calcium lanthanum aluminum oxide CaLaAl₃O₇ (space group P2₁, no. 4)
functional: HSE06
net magnetic moment μ: 0.00 Bohr magnetons per atom

2H-GeSi (101̄0) surface, slab: large
functional: the study of adsorption in HSE06 (starting from r2SCAN's structures)
adsorption energy E_ads of CO calculated with the HSE06 hybrid functional: -0.59 eV

intermetallic AuIn₂ (space group Fm3̄m, no. 225)
functional: PBEsol
V/N: 23.3 Å3/atom
experiment: volume = 22.91 Å³/atom (diffraction)

NaZr₂TaC₂S₂ (011̄8) surface (space group R3̄m, no. 166)
functional: r²SCAN
work function: 3.59 eV

Be4CrN4 (space group P63mc)
functional: r²SCAN
enthalpy of formation: -0.97 eV/atom

GeTeO₅ (space group P2₁/c, no. 14)
functional: G0W0@r2SCAN (with r2SCAN's spin-orbit coupling added)
smallest direct bandgap in single-shot GW (G₀W₀) with spin–orbit effects: 3.04 eV
calculated energy difference between the lowest direct and fundamental quasiparticle gaps (G₀W₀ including spin–orbit coupling): 0.07 eV

intermetallic TiTaBi (001) surface (space group P4/nmm, no. 129)
functional: r²SCAN
work function: 4.17 eV

Sr₄LaAsSe₄ (space group P4₂/m, no. 84)
functional: r2SCAN+rVV10
bulk modulus B_0: 51 GPa

thorium hafnium zirconium nitride ThHf₂ZrN₄ (space group R3̄m, no. 166)
functional: r²SCAN
density ρ: 11.82 g/cm3
ΔE vs. competing phases: 35 meV/atom
cohesive energy E_c: 7.30 eV/atom
N(E_F): 0.27 per eV per atom

Ta₁₅NbW₁₆O₈₇Te (space group R3m, no. 160)
functional: r2SCAN+rVV10
V/N: 15.6 Å3/atom

Bi3SbTeSe3S4 (space group Cm), (310) surface
functional: r2SCAN+rVV10
surface energy σ: 0.43 J m⁻²

intermetallic Rb₃Rh₉In₃Sn₈ (space group P6̄m2, no. 187)
functional: r2SCAN+rVV10
net magnetic moment μ: 0.00 Bohr magnetons per atom

Co5Rh6Si (space group P4/mmm), (111) surface
functional: r²SCAN
work function: 4.50 eV

MgAgAs-type LuAuSn
functional: r²SCAN
enthalpy of formation: -0.88 eV/atom

intermetallic CaRhSn (space group Pnma, no. 62)
functional: r²SCAN
V/N: 22.0 Å3/atom

MgCuAl2 (space group Cmcm), (010) surface
functional: r²SCAN
work function: 3.60 eV

Mg11BeSnSi11As24 (space group P1), (10-1) surface
functional: r²SCAN
surface energy σ: 0.80 J m⁻²

Co8NiCu6 (space group P-3m1)
functional: r²SCAN
G-modulus: 83 GPa
modulus of elasticity in tension: 219 GPa

intermetallic PdPtCdTl (space group Cmcm, no. 63)
functional: a learned potential, on a structure that the potential relaxed and DFT didn't
MLIP-relaxed volume (no DFT relaxation): 17.88 Å3/atom
MLIP formation energy (MLIP-relaxed structure, no DFT relaxation): -0.263 eV/atom
MLP-predicted formation energy with respect to competing phases for a structure relaxed by the MLP only, without DFT: 71 meV/atom

titanium tin nitride Ti₂Sn₂N (space group P3̄m1, no. 164)
functional: r²SCAN
density ρ: 6.37 g/cm3
ΔE vs. competing phases: 145 meV/atom
cohesive energy E_c: 4.93 eV/atom
N(E_F): 0.48 per eV per atom

Ca₁₆La₇Sb₈AsO₄₈ (space group P1, no. 1)
functional: r2SCANh
density ρ: 5.13 g/cm3
ΔE vs. competing phases: 77 meV/atom

Ti2TaO2N (space group Amm2), (001) surface
functional: r²SCAN
surface energy σ: 2.14 J m⁻²

intermetallic Co₂RuAl₃ (101̄0) surface (space group P3̄m1, no. 164), non-spin-polarized
functional: r²SCAN
work function: 4.59 eV

CaNd6N7 (space group R-3)
functional: r²SCAN
remark: 4f moments left out; the magnetic order is undecided
largest atom-resolved magnetic moment: 0.09 Bohr magnetons
saturation magnetization: 0.02 T
abs((N_↑ − N_↓)/(N_↑ + N_↓)) at E_F: 26 %

intermetallic Co₃Ni₂Ga (401) surface (space group C2/m, no. 12)
functional: r²SCAN
surface energy σ: 1.91 J m⁻²

Th₂CAs (213) surface (space group I4̄2d, no. 122)
functional: r2SCAN+rVV10
surface energy σ: 1.47 J m⁻²

cesium palladium telluride Cs₂PdTe₂ (space group Immm, no. 71)
functional: r2SCAN+rVV10
V/N: 37.8 Å3/atom

ScTiNb₂C₃N (space group P4/nmm, no. 129)
functional: r²SCAN
enthalpy of formation: -1.10 eV/atom

thallium lanthanum oxide TlLaO₃ (space group P6₃cm, no. 185), (101̄0) slab
functional: r²SCAN
surface energy σ: 0.83 J m⁻²

BaSrCa₃V₃O₁₃ (space group P3̄, no. 147)
functional: r2SCAN+U
largest atom-resolved magnetic moment: 0.88 Bohr magnetons
saturation magnetization: 0.00 T
ferromagnetic stabilization energy relative to the lowest competing magnetic order: -5 meV per magnetic atom

LiSrAlN2 (space group P21/c)
functional: HSE06
calculated bandgap energy: 3.46 eV

titanium cobalt silicide TiCoSi (space group F4̄3m, no. 216)
functional: r²SCAN
net magnetic moment μ: 0.33 Bohr magnetons per atom